crystal & symmetry & system & method & remark & highest Γ-point phonon frequency [cm-1] & experimental value \\
\hline
Ni$_2$B & C2/m & - & DFT (PBEsol) & without LO-TO splitting & 694 & - \\
SnTiZrS$_6$ & P3m1 & ε_[11-20] = +1%, uniaxial & PET-OMAD-S+D3(BJ) (machine-learned potential) & without LO-TO splitting & 369 & - \\
Zn$_6$SSe$_2$Te$_3$ & P3m1 & - & Stillinger-Weber (force field) & without LO-TO splitting & 412 & - \\
RhW & P4/mmm & - & DFT (PBEsol) & without LO-TO splitting & 184 & - \\
ordered Hg$_{0.5}$Zn$_{0.5}$Se & Pmc2$_1$ & - & DFT (PBEsol) & without LO-TO splitting & 218 & - \\
In$_3$P$_2$Bi & I-4m2 & - & r2SCAN meta-GGA & without LO-TO splitting & 298 & - \\
CuAu-type PtNi & - & - & PET-OMat-S (machine-learned potential) & without LO-TO splitting & 235 & - \\
B$_2$Al$_5$As$_4$Sb$_3$ & R3m & - & N12 & without LO-TO splitting & 563 & - \\
WO3 & Pm-3m & +4.5% shear strain between [001] and [110] & HSE06 hybrid DFT & without LO-TO splitting & 604 & - \\
ordered Mg$_{0.5}$Zn$_{0.5}$S$_{0.5}$Se$_{0.5}$ & P-4m2 & (001) biaxial strain, ε = +2% & r²SCAN+D4 & without LO-TO splitting & 375 & - \\
Rb$_2$TeS$_2$ & Cmc2$_1$ & (001) biaxial strain, ε = +2% & r2SCAN meta-GGA & without LO-TO splitting & 339 & - \\
ScSeF & C2/m & (001) biaxial strain, ε = +2.25% & r²SCAN+D3(BJ) & without LO-TO splitting & 378 & - \\
Hf2TiS6 & P-3m1 & +2% biaxial strain in the (0001) plane & MACE-MPA-0+D3(BJ) (machine-learned potential) & without LO-TO splitting & 332 & - \\
ZnPbBe$_2$Te$_4$ & P3m1 & - & SevenNet-0 (machine-learned potential) & without LO-TO splitting & 420 & - \\
ordered In$_{0.8}$Ga$_{0.2}$P$_{0.6}$As$_{0.4}$ & R3m & - & r2SCAN meta-GGA & without LO-TO splitting & 336 & - \\
2H-WS2 & P63/mmc & +2.25% shear strain between [0001] and [1-100] & rVV10 & without LO-TO splitting & 418 & WS2 (P63/mmc): highest zone-centre phonon = 438 cm⁻¹ (at 300 K, by infrared reflectance, on a pressed pellet) \\
ordered K$_{0.5}$Rb$_{1.5}$PtH$_2$ & P-4m2 & - & r2SCAN meta-GGA & without LO-TO splitting & 2013 & - \\
YScB4 & P6/mmm & - & DFT (PBEsol) & without LO-TO splitting & 725 & - \\
ZnBe$_2$Se$_2$Te & I-4m2 & - & DFT (PBEsol) & without LO-TO splitting & 543 & - \\
Zn$_3$Pb$_2$Se$_3$Te$_2$ & R3m & - & MACE-MPA-0+D3(BJ) (machine-learned potential) & without LO-TO splitting & 194 & - \\
Al$_2$Ca$_2$Se$_5$ & Ima2 & - & HSE06 hybrid DFT & without LO-TO splitting & 370 & - \\
ordered Cd$_{0.75}$Zn$_{0.25}$S$_{0.25}$Te$_{0.75}$ & P3m1 & - & r2SCAN meta-GGA & without LO-TO splitting & 270 & - \\
InNi$_2$CoSb & P3m1 & - & PET-OMat-S (machine-learned potential) & without LO-TO splitting & 284 & - \\
B2 CoGa & Pm-3m & - & DFT (PBEsol) & without LO-TO splitting & 243 & - \\